## SrTiO3 (Imma), ε_[100] = -1.5%, uniaxial
GGA-PBEsol results
calculated smallest direct gap: 1.951 eV
lab value: unstrained SrTiO3 (cubic perovskite): smallest direct gap = 3.75 eV (Γ-Γ)

## ordered Mg0.5Zn0.5SiO3 (C2/c), [100], [010] shear strain component = +0.75%
HSE06+D3(BJ) results
remark: doubtful: the cell may not be fully relaxed
calculated smallest direct gap: 6.175 eV

## ordered Mg0.25Zn0.75O (Pmm2), ε_[100] = -1.6%, uniaxial
GGA-PBE results
calculated smallest direct gap: 1.149 eV
lab value: Mg0.25Zn0.75O (alloy, wurtzite, P63mc): band gap = 3.8 eV (film, 300 K, optical absorption)

## ScGe2TaO6 (Fm-3m)
GGA-PBEsol results
calculated smallest direct gap: 1.580 eV

## ordered CuIn0.5Ga0.5O2 (P-3m1), [1-100], [0001] shear strain component = +1.12%
HSE results
calculated smallest direct gap: 3.015 eV

## ordered Ge0.7Si0.3 (R3m)
PBE0 results
calculated smallest direct gap: 1.637 eV

## InAlP2 (R3m), on the lattice of GaAlP2
PW91 results
calculated smallest direct gap: 2.236 eV
lab value: In0.5Al0.5P (zincblende random alloy, F-43m): smallest direct gap = 2.6 eV (film, low-temperature optical absorption)

## orthorhombic Ca2Si (Pnma), +5.4% shear strain between [100] and [010]
PBE+D3(BJ) results
calculated smallest direct gap: 0.203 eV
lab value: unstrained Ca2Si (Pnma): band gap = 0.9 eV (298 K, from conductivity slope or optical absorption edge, not stated which)

## PbZnSeTe (R3m), in the PbSnSeTe lattice
PW91 results
calculated smallest direct gap: 0.746 eV

## CsRbHfF6 (P3m1), +3% uniaxial strain along [11-20]
GW (G₀W₀@PBE) results
calculated smallest direct gap: 10.24 eV

## GaIn2BN4 (P3m1)
SCAN results
calculated smallest direct gap: 0.661 eV

## Ba2LaAg5S6 (C2/m)
HSE06@PBE results
calculated smallest direct gap: 2.609 eV